| Compound | Symmetry | System | Method | Result | experiment |
|---|---|---|---|---|---|
| LiPtH2 | #166 | - | PBEsol | resistivity of a square wire of width 8 nm at 300 K, including spin-orbit coupling 9.7 micro-ohm cm | - |
| SrPdGa3 | #63 | - | r²SCAN | mean absorption cross section per unit volume of a small sphere in water at wavelengths from 700 to 1350 nm 4.8 μm² per μm³; mean absorption cross section per unit volume of a small sphere in water at wavelengths from 400 to 700 nm 20.5 μm² per μm³ | - |
| YB3O6 | #5 | - | r²SCAN | static dielectric constant 5.8 | - |
| RbSrAu2Sb2 | P-3m1 | pair: Rb Sr | PET-MAD, in a cluster expansion on structures that the potential relaxed and DFT didn't | order–disorder Tc (MLIP cluster expansion) 1940 K; temperature for complete loss of chemical long-range order from an MLIP cluster expansion (CE) 2010 K; proportion of antisites at 1000 K predicted by a cluster expansion of machine learning interatomic potential energies 0.5 %; chemical ordering energy from a cluster expansion fitted to a machine-learning potential 40 meV per atom | - |
| ScMoB4 | #65 | - | r²SCAN | mean atomic volume 9.9 A^3/atom | - |
| Li2PbSn2 | #123 | - | r²SCAN | planar-surface αs 16 %; −ε1/ε2 at 300 nm 0.32; optical reflectivity at a wavelength of 300 nm 37 %; T_vis (daylight, 10 nm thick film) 23 % | - |
| SbSI | #156 | - | r2SCAN+rVV10 | calculated Kane energy parameter of the lowest vertical band-to-band transition 1.93 eV; calculated absorption onset relative to the band gap 0.01 eV | - |
| RaPd2Hg2 | #139 | - | r²SCAN | ρ 11.02 g/cm3; energy above the convex hull of competing phases 57 meV per atom; cohesion energy 2.56 eV/atom; electronic DOS g(EF) 0.31 per eV per atom | - |
| TaNS | Pmmn | - | r2SCAN+rVV10 | lowest Γ-point optical vibrational wavenumber 61 cm^-1; ω_max(Γ) with LO–TO splitting 755 cm^-1; average frequency ω_avg of the polar lattice vibrations 160 cm^-1 | - |
| Ba(SeCN)2 | #15 | - | r2SCAN+rVV10 | calculated bandgap energy 3.81 eV | - |
| Ba(SCN)2 | #108 | - | r²SCAN | mean atomic volume 22.5 A^3/atom | Ba(SCN)2 (C2/c): volume = 21.29 Å³/atom (diffraction) |
| Na2LiAlF6 | #33 | - | r2SCAN+rVV10 | lowest Γ-point optical vibrational wavenumber 57 cm^-1; ω_max(Γ) with LO–TO splitting 717 cm^-1 | - |